C6H8Ag2N4O6S (P-1): calculated and measured properties

Volume
- calculated, r2SCAN+rVV10: 10.21 Å³/atom
- expt.: 10.87 Å³/atom (273 K, diffraction)